Simulation summary

At the LDA level, the (10-11) surface of BaMg2Sb2 in P-3m1 (11.2 Å film) shows an ionization energy of 4.6 eV. According to PBEsol, the chalcopyrite GaCuSe$_{2}$ (110) surface (4.0 Å thick layer) has an electron affinity of 3.7 eV. Experiment gives GaCuSe2 (I-42d) an electron affinity of 4 eV. According to HSE06@PBE, the (001) surface of MgGeO3 in C2/m (18.7 Å film) has a calculated band gap of 4.4 eV. Experiment gives bulk MgGeO3 (Pbca) an optical gap of 5.68 eV (polycrystal, 295 K, diffuse reflectance). According to rev-vdW-DF2, a nanosheet of Si$_{3}$H in P$\bar{3}$m1, No. 164 (2 monolayers) has an ionization energy of 4.8 eV. At the PBEsol level, Ti substituting for Ga in CuAu-I ordered InGaAs2 in P-4m2 (1 in 8) shows a net spin moment of the cell of 0.926 μB and a largest spin moment on one atom of 0.609 μB. According to HSE06@PBE, the rutile SnO$_{2}$ (110) surface in P4$_{2}$/mnm, No. 136 (10.1 Å thick layer) has an electron affinity of 6.4 eV. In experiments on SnO2 (P42/mnm), the electron affinity is 4.8 eV. According to r2SCAN+rVV10, neutral V$_{Si}$ in Zr$_{3}$SiO$_{8}$ in P$\bar{4}$3m, No. 215 (calculated in a cell of 48 atoms) has a calculated widest gap near the Fermi level of 2.889 eV and a calculated gap between filled and empty levels of 0.425 eV. According to WC, BiMn$_{2}$As in P$\bar{6}$m2, No. 187 has a net moment of 1.5 μB/atom. At the r2SCAN+D3(BJ) level, the ZnTe (110) surface (6.4 Å thick layer) (remark: doubtful: it includes the strain energy of another functional's geometry) shows a surface energy of 0.5 J/m2. Experimentally, it has a surface energy of 0.56 J/m² ((110) face, fracture energy, fracture experiments). At the HSE06@PBE level, the t-HfO$_{2}$ (100) surface (5.4 Å thick layer) shows a calculated band gap of 4.3 eV. As measured, bulk HfO2 (phase not stated) has a band gap of 5.78 eV. According to PET-MAD-S 1.6+D3(BJ) (machine-learned potential), the corundum-type Rh$_{2}$O$_{3}$ (0001) surface (6.9 Å thick layer) has a surface energy of 2.0 J/m2. According to r2SCAN+rVV10+SOC, Ge$_{Al}$ (site 1 of 3) in ordered In$_{0.5}$Al$_{1.5}$O$_{3}$ in R3, No. 146 (on 1 of 12 sublattice sites) (remark: doubtful: it includes the strain energy of another functional's geometry) has a substitution energy of 6.6 eV.